{"compound": "orthorhombic SnGeSi2O8", "space_group": "Imm2", "system": "at 10 GPa", "method": "DFT (PBEsol)", "CBM effective mass [m0]": 0.33}
{"compound": "InPS4", "space_group": "I-4", "method": "DFT (PBE)", "cell volume per atom [Å³ per atom]": 26.1, "lab value": "volume = 23.87 Å³/atom (diffraction)"}
{"compound": "fluorite-type PtSn2", "system": "-2.4% biaxial strain in the (001) plane", "method": "DFT-LDA", "lowest q = 0 optical phonon frequency ν_opt (minus sign if imaginary) [cm⁻¹]": 137.3}
{"compound": "trigonal MgSiNSb", "space_group": "P3m1", "system": "+2% uniaxial strain along [0001], other dimensions held", "method": "SevenNet-0+D3(BJ) (machine-learned potential)", "remark": "doubtful: it relaxed to a cell whose proportions differ from the given one's by over 8%", "E_strained − E_unstrained [meV/atom]": 2.974, "tension-positive uniaxial stress [GPa]": 2.458}